DFT results

PBEsol predicts that Ba2CoWO6 (space group Fm-3m) (-0.75% biaxial strain in the (001) plane) has a volume of 13 Å3/atom. Experiment gives unstrained Ba2CoWO6 (Fm-3m) a volume of 13.30 Å³/atom (diffraction).
optB88-vdW gives hexagonal Na3Cl2I (space group P-6m2) a volume of 26 Å3/atom.
HSE06@PBE gives trigonal PdCs2C2 (space group P-3m1) (0.5 GPa) a calculated E_g^dir of 2.783 eV.
PBE gives monoclinic Ni3IrGe2Si2 (space group Pm) (ε_biax = +4.5% in the (100) plane) a volume of 14 Å3/atom.
PBE predicts that monoclinic YLa3O6 (space group Cm) has a ΔE_f of -3.5 eV atom⁻¹.
PBE predicts that trigonal AlInN2 (space group P3m1) (-1% [0001] uniaxial strain) has a volume of 13 Å3/atom.
r2SCAN+D3(BJ) predicts that gamma-GaSe (space group R3m) (-2% biaxial strain in the (0001) plane) has an a of 3.679 Å, a density of 5.194 g/cm³, a mean NN distance of 2.431 Å, a shortest Ga–neighbor distance in the first coordination shell of 2.426 Å and a longest Ga bond length in the first coordination shell of 2.435 Å. Experimentally, unstrained GaSe (3-layer polytype, R3m) has a = 3.755, c = 23.92 Å. Experimentally, unstrained GaSe (hexagonal) has a density of 5.03 g/cm³ (300 K).
SevenNet-l3i5 (machine-learned potential) gives cubic AgRu2Ta (space group Fm-3m) a bulk modulus B_0 of 232 GPa.